We ran DFT-r2SCAN on BaGe2 [P6/mmm] and found that its volume is 28 Å³/atom. Experiment gives BaGe2 (I41/amd) a volume of 27.76 Å³/atom (diffraction). We ran DFT-r2SCAN on Fe4SrTlO7 [R3m] and found that its volume is 15 Å³/atom. We ran DFT-r2SCAN on CrLi5S3 [P4/nmm] and found that its volume is 15 Å³/atom. When PtAg2Cl6 [R-3] is calculated with DFT-PBE, the volume is 28 Å³/atom. When LiYBi2 [P4/nmm] is calculated with DFT-r2SCAN, the volume is 26 Å³/atom. When Bi2O3 [P42/mnm] is calculated with r2SCAN+rVV10, the volume is 16 Å³/atom. Experiment gives Bi2O3 (P-421c) a volume of 16.91 Å³/atom (diffraction). We ran DFT-r2SCAN on Pt3PbBi4 [P63/mmc] and found that its volume is 28 Å³/atom. We ran r2SCAN+rVV10 on NaRbTe [P63/mmc] and found that its volume is 36 Å³/atom. When BiAuYb [P63mc] is calculated with r2SCAN+rVV10, the volume is 25 Å³/atom. Experimentally, BiAuYb (F-43m) has a volume of 26.74 Å³/atom (diffraction). When YSrRbF6 [P-6] is calculated with DFT-HSE06, the volume is 15 Å³/atom. We ran DFT-r2SCAN on Co3La2I [P-3m1] and found that its volume is 24 Å³/atom. We ran DFT-r2SCAN on Cu2CsAsO4 [I4/mcm] and found that its volume is 21 Å³/atom. When YBS3 [P21] is calculated with r2SCANh, the volume is 23 Å³/atom. When Cr2CaSe4 [Fd-3m] is calculated with DFT-r2SCAN, the volume is 24 Å³/atom. We ran r2SCAN+rVV10 on SbAs3Se6 [Cm] and found that its volume is 25 Å³/atom. We ran DFT-r2SCAN on Cs3As5O9 [P31m] and found that its volume is 23 Å³/atom. In experiments on it, the volume is 21.95 Å³/atom (diffraction).